Computed values

Calculations on Ba3Ta2CrO9 [No. 164] (ε_[0001] = +1%, uniaxial) with DFT (PBEsol) yield a N(E) within ~0.4 eV of E_F of 0.134 states/eV per atom, a spin polarisation near the Fermi level of -77.51 %, a maximum atom-resolved spin moment of 2.054 Bohr magnetons, a strain energy E_s of 1.008 meV atom⁻¹ and a σ (uniaxial, tension positive) of 2.473 GPa.

With r2SCAN meta-GGA, we obtain for MnPtRh2 [P4/mmm] (at 2.5 GPa) a V/N of 14.0 A^3/atom.

Calculations on A15 V3Ga (FM state) with r2SCAN meta-GGA (remark: doubtful) yield a maximum atom-resolved spin moment of 0.431 Bohr magnetons.

Calculations on In3Al5As3Sb5 [No. 160] (cell parameters taken from Ga3Al5As3Sb5) with r2SCAN+D3(BJ)+SOC (remark: doubtful: the gap is so narrow that the bands may be crossed or inverted) yield a computed minimum direct energy gap of 0.091 eV.

Calculations on YAgSe2 [R-3m] with SevenNet-0 (machine-learned potential) yield a Hill shear modulus of 8.90 GPa, a Hill Young's modulus E_H of 25.41 GPa, a C11 of 93.70 GPa, a C12 of 54.28 GPa, a C13 of 43.67 GPa and a C33 of 66.22 GPa.

With DFT (PBEsol), we obtain for Mo4GaTe4Se4 [No. 216] a V/N of 22.8 A^3/atom. In experiments on Mo4GaTe4Se4 (F-43m), the volume is 23.03 Å³/atom (diffraction).

Calculations on TiAl4 [No. 87] with r2SCAN+D3(BJ)-ATM+SOC yield a N(E) within ~0.2 eV of E_F of 0.600 states/eV per atom.

With HISS+SOC, we obtain for Cu2HgGeSeS2Te [No. 8] a computed energy gap of 1.01 eV.

Calculations on Ti5NbRu6 [No. 71] with HSE06 hybrid DFT (remark: doubtful: it includes the strain energy of another functional's geometry) yield an E_form of -0.91 eV/atom.

Calculations on La2SnBr2 [P-3m1] with GW (G0W0@HSE06) yield a computed minimum direct energy gap of 0.855 eV.

With HSE06 hybrid DFT, we obtain for LiAgSc2Se4 [No. 82] a K_0 of 38 GPa.

Calculations on Ca3WO6 [No. 225] (pressurized to 3 GPa) with CHGNet 0.3.0 (machine-learned potential) yield a V/N of 13.9 A^3/atom. Experimentally, Ca3WO6 (P21/c) at ambient pressure has a volume of 12.91 Å³/atom (diffraction).

Calculations on MnP-type NiSi [Pnma] (+4.5% shear strain between [001] and [010]) with MACE-MPA-0 (machine-learned potential) yield a strain energy E_s of 8.147 meV atom⁻¹ and a shear stress of 4.770 GPa.

With r2SCAN meta-GGA, we obtain for Ta5WNb6 [Immm] a θ_D from elastic constants of 263.9 K.

With r2SCAN meta-GGA, we obtain for La2Cu2AlInGa4 [No. 25] a V/N of 19.9 A^3/atom.

Calculations on 1T''-VTe2 [No. 12] ((010) in-plane biaxial strain of +2%, no out-of-plane cell relaxation) with r2SCAN+D3(BJ) yield a N(E) within ~0.2 eV of E_F of 0.566 states/eV per atom, a strain energy E_s of 5.428 meV atom⁻¹ and an average in-plane stress (tensile positive) of 1.731 GPa.

Calculations on Ti3NbB4 [No. 166] with PET-OMat-S (machine-learned potential) yield a Hill shear modulus of 52.61 GPa, a Hill Young's modulus E_H of 144.0 GPa, a C11 of 256.7 GPa, a C12 of 119.9 GPa, a C13 of 172.0 GPa and a C33 of 198.4 GPa.

Calculations on GeSb [No. 53] with HSE06 hybrid DFT yield a N(E) within ~0.4 eV of E_F of 0.379 states/eV per atom.

With rVV10, we obtain for Pd2TeSeO6 [Cm] (+2% uniaxial strain along [010], other dimensions held) (remark: doubtful) an electron effective mass m* of 1.05 m₀.

With PET-OMat-S (machine-learned potential), we obtain for body-centered cubic Rb a K_0 of 4 GPa. Experimentally, Rb (Im-3m) has a bulk modulus of 2.5 GPa (bcc).

Calculations on LaCoSn6 [P4/mmm] (at 1.5 GPa) with r2SCAN meta-GGA yield a computed energy gap of 0.00 eV.

With r2SCAN+rVV10, we obtain for ZrSeTe [No. 156] an a-axis lattice constant of 3.879 angstrom, a lattice parameter c of 19.55 angstrom, a mass per unit volume of 5.822 g cm⁻³, a mean NN distance of 2.788 angstrom, a min. Te–1NN distance of 2.889 angstrom and a longest Te–neighbour distance in the first coordination sphere of 2.914 angstrom.

With MACE-MPA-0 (machine-learned potential), we obtain for Zn6InO8 [No. 225] a lowest optical phonon frequency at Γ (imaginary shown as negative) of 30.91 cm^-1.

Calculations on Hg2SiTe4 [No. 121] with r2SCAN meta-GGA yield a V/N of 34.7 A^3/atom.